PET-OMat-S (machine-learned potential) gives HfO₅W (Pm) (remark: without LO-TO splitting) a top zone-centre optical mode of 855 cm-1.

PBE+D3(BJ) gives WSSe (R3m) a mean atomic volume of 19 Å³ per atom.

PBE gives rutile titania (P4₂/mnm) (+0.75% (100) biaxial strain) a strain energy of 1.209 meV per atom and a mean in-plane stress (negative in compression) of 2.401 GPa.

PBE+D2 predicts that zinc silicon nitride (ZnSiN₂) (P3m1) (at p = 9 GPa) has a lowest ω_opt(Γ) (< 0 if imaginary) of 155.0 cm-1.

HSE06 predicts that C40 CrSi2 (P6222) has a calculated E_g of 1.4 eV. As measured, CrSi2 (P6222) has a band gap of 0.35 eV.

MACE-MPA-0 (machine-learned potential) gives KO₃RbSn₂ (R-3m) a mean atomic volume of 25 Å³ per atom.

PBEsol gives AlGa₂P₂Sb (P3m1) (constrained to the Ga₂AlAs₂Sb lattice) an elastic constant C44 of 33.90 GPa, a Poisson's ratio (Voigt–Reuss–Hill average) of 0.200, a v_L (polycrystal) of 4.983 km s⁻¹, a transverse elastic wave velocity in the polycrystal of 3.051 km s⁻¹ and a Θ_D (elastic) of 344.3 K.

PBE gives defect stannite ZnIn2Se4 (I-42m) a mean atomic volume of 29 Å³ per atom. As measured, ZnIn2Se4 (I-4) has a volume of 26.60 Å³/atom (diffraction).

PBE gives Al₃GaSc₂Si₄Ta₂ (C2) (-1% (001) biaxial strain) a lattice parameter a of 9.016 Å, a lattice parameter b of 8.534 Å, a c lattice constant of 5.107 Å, a ρ_calc of 6.043 g cm⁻³, an average nearest-neighbor distance ⟨d_NN⟩ of 2.662 Å and a minimum first-shell coordination distance d_min of Ga of 2.676 Å.

LDA predicts that Co₂NiPt (Cmmm) has a net magnetization of 1.1 μB/atom.

revPBE predicts that HfN₄Sc₃ (Pm-3m) (+3% [001] uniaxial strain, lateral dimensions fixed) has a DOS near E_F (about ±0.2 eV) of 0.154 states/eV per atom, a strain energy of 11.61 meV per atom and an axial stress under uniaxial loading (tensile positive) of 10.35 GPa.

PBE0@PBE gives cubic pyrochlore lead pyrotantalate a calculated E_g (direct) of 3.797 eV.